{"compound": "VOF2", "space_group": "Cc", "method": "r2SCAN+U", "bulk modulus K [GPa]": 27}
{"compound": "double perovskite LiLa2NbO6(011) surface", "system": "alternative termination", "method": "DFT-r2SCAN", "surface energy γ [J/m^2]": 1.06}
{"compound": "tetragonal Sc2WO6", "space_group": "P4_2/mnm, No. 136", "method": "DFT-HSE06", "calculated minimum direct band gap [eV]": 3.95}
{"compound": "hexagonal FeGe", "space_group": "P6/mmm", "method": "DFT-r2SCAN", "remark": "the magnetic order is undecided", "net magnetization [μB/atom]": 0.00, "experiment": "FeGe (cubic B20, P213): saturation moment per atom = 0.5 μB"}
{"compound": "monoclinic ZnBe2Te3", "space_group": "Cc, No. 9", "system": "light: lamp, lifetime: 1, gap: HSE06, bands: semilocal, shift: -0.24", "method": "a photovoltaic cell's simulation (drift-diffusion from r2SCAN and HSE06, with an input set by hand)", "remark": "with an input set by hand", "power conversion efficiency under lamp illumination [%]": 0.86, "open-circuit voltage under lamp illumination [V]": 1.04, "short-circuit current density J_sc normalized to lamp irradiance [mA/W]": 11, "fill factor (FF) under the lamp [%]": 73}
{"compound": "Mg2CdZnS4", "space_group": "I-42m", "method": "r2SCAN+rVV10", "V/N [Å^3/atom]": 22.2}
{"compound": "monoclinic MgCd2Te3", "space_group": "Cc, No. 9", "method": "DFT-r2SCAN", "shear modulus [GPa]": 14, "E-modulus [GPa]": 37}
{"compound": "NiAs-type PtBi(21-30) surface", "method": "DFT-r2SCAN", "surface energy γ [J/m^2]": 0.71}
{"compound": "orthorhombic Sc2Se3", "space_group": "Fddd, No. 70", "method": "DFT-r2SCAN", "V/N [Å^3/atom]": 24.2}
{"compound": "monoclinic BaW2O6(SeO3)", "space_group": "P2_1, No. 4", "method": "DFT-HSE06", "calculated minimum direct band gap [eV]": 5.18, "calculated energy gap including spin-orbit interaction [eV]": 5.05}
{"compound": "cubic Mg3HgTe4", "space_group": "P-43m, No. 215", "method": "DFT-HSE06", "calculated bandgap energy [eV]": 1.95}
{"compound": "monoclinic C2F6(001) surface", "space_group": "C2/m, No. 12", "method": "r2SCAN+D4", "surface energy γ [J/m^2]": 0.06}
{"compound": "cubic Mn3InC", "space_group": "Pm-3m, No. 221", "method": "DFT-r2SCAN", "bulk modulus K [GPa]": 114}
{"compound": "monoclinic GaAl7N8", "space_group": "Cm, No. 8", "method": "DFT-r2SCAN", "volumetric mass density [g cm⁻³]": 3.65, "signed distance to the hull of all other phases (positive above) [meV per atom]": 3, "cohesive energy E_c [eV per atom]": 5.65}
{"compound": "cubic LiMgN", "space_group": "F-43m, No. 216", "method": "DFT-r2SCAN", "formation enthalpy [eV per atom]": -0.78}
{"compound": "Ni4AlGe3", "space_group": "Cm", "system": "(010) surface, no spin", "method": "DFT-r2SCAN", "surface energy γ [J/m^2]": 1.47}
{"compound": "Ni4Au2Si7", "space_group": "C2/m", "system": "(010) surface, no spin", "method": "DFT-r2SCAN", "work function [eV]": 4.92}
{"compound": "ferroelectric LiTaO3", "space_group": "R3c", "method": "DFT-r2SCAN", "volumetric mass density [g cm⁻³]": 7.45, "signed distance to the hull of all other phases (positive above) [meV per atom]": -38, "cohesive energy E_c [eV per atom]": 6.56, "experiment": "density = 7.45 g/cm³ (3m, single crystal)"}
{"compound": "rhombohedral MgNi4O8(01-12) surface", "space_group": "R-3m, No. 166", "method": "r2SCAN+U", "remark": "may be polar", "surface energy γ [J/m^2]": 1.18}
{"compound": "Li4BeF6", "space_group": "Cc", "method": "DFT-r2SCAN", "volumetric mass density [g cm⁻³]": 2.29, "signed distance to the hull of all other phases (positive above) [meV per atom]": 46, "cohesive energy E_c [eV per atom]": 4.62}
{"compound": "Y2MnS4", "space_group": "Cmc21", "method": "DFT-HSE06", "largest atom-resolved magnetic moment [Bohr magnetons]": 4.43, "saturation magnetization [T]": 0.00, "energy of the lowest non-ferromagnetic order relative to the ferromagnetic state [meV per magnetic atom]": -8}
{"compound": "monoclinic Fe8Co2Ge", "space_group": "C2/m, No. 12", "method": "DFT-r2SCAN", "largest atom-resolved magnetic moment [Bohr magnetons]": 2.85, "saturation magnetization [T]": 2.25, "magnitude of the spin polarization at the Fermi level [%]": 23.8, "energy of the lowest non-ferromagnetic order relative to the ferromagnetic state [meV per magnetic atom]": 78}
{"compound": "LiAgO2", "space_group": "P21/c", "system": "(110) surface", "method": "DFT-r2SCAN", "remark": "perhaps lowered by a distortion", "surface energy γ [J/m^2]": 1.00}
{"compound": "monoclinic VCoIr", "space_group": "P2_1/m, No. 11", "method": "DFT-r2SCAN", "V/N [Å^3/atom]": 12.8}